We ran PBEsol on rocksalt zinc oxide (space group Fm3̄m, no. 225) and found that its average volume per atom is 9.7 Å^3/atom. Experimentally, ZnO (P63mc) has a volume of 11.90 Å³/atom (293 K, diffraction). When potassium tetrabromopalladate(II) (K₂PdBr₄) (space group I4/mmm, no. 139) is calculated with HSE06, the average volume per atom is 35.5 Å^3/atom. Experiment gives K2PdBr4 (P4/mmm) a volume of 33.79 Å³/atom (diffraction). We ran HISS on Ti₃ReCo₂ (space group P4/mmm, no. 123) (remark: without LO-TO splitting) and found that its highest phonon wavenumber at q = 0 (without LO–TO splitting) is 363 cm⁻¹. When LiNbO3-type zinc metastannate ((112̄0) plane strained biaxially by +2%) is calculated with BLYP, the E_strained − E_unstrained is 7.052 meV/atom and the average in-plane stress (σ_xx + σ_yy)/2 (tensile > 0) is 4.740 GPa. We ran r2SCAN+D3(BJ) on LuCuO2 (space group P63/mmc) and found that its frequency of the lowest Γ-point optical mode (negative values denote imaginary frequencies) is 27.86 cm⁻¹, its average high-frequency dielectric constant is 4.821, its isotropically averaged refractive index n(λ → ∞) is 2.196 and its birefringence (n_e − n_o) is -0.178. When LuBi₂O₄Cl (space group P4/mmm, no. 123) is calculated with PBEsol, the average volume per atom is 16.0 Å^3/atom. Experiment gives it a volume of 16.18 Å³/atom (diffraction). When In₅AlP₄As₂ (space group P3m1, no. 156) is calculated with r2SCAN (remark: without LO-TO splitting), the highest phonon wavenumber at q = 0 (without LO–TO splitting) is 428 cm⁻¹. We ran HSE06 on tantalum monoxide (TaO) (space group R3̄m, no. 166) (at the lattice parameters of VO) and found that its computed bandgap is 0.00 eV. We ran PET-OMAD-S (machine-learned potential) on Ti2Ni (space group I4/mmm) (-1.2% biaxial strain in the (001) plane) and found that its frequency of the lowest Γ-point optical mode (negative values denote imaginary frequencies) is 170.5 cm⁻¹. When Mg2Zn3Se2Te3 (space group R3m) is calculated with LDA, the harmonic mean of the directional hole effective masses is 0.259 m_e. When LaMn₂O₆ (space group P3̄1m, no. 162) is calculated with PBEsol, the DOS within ~0.2 eV of E_F is 0.449 states/eV per atom, the DOS spin polarization near E_F is 100 %, the Hill shear modulus is 49.96 GPa, the Young's modulus (Voigt–Reuss–Hill average) is 135.4 GPa, the second-order elastic constant C11 is 272.0 GPa and the second-order elastic constant C12 is 138.4 GPa. When BaFeO3 (space group Pm-3m) (-0.75% biaxial strain in the (001) plane) is calculated with PBEsol, the frequency of the lowest Γ-point optical mode (negative values denote imaginary frequencies) is 168.8 cm⁻¹.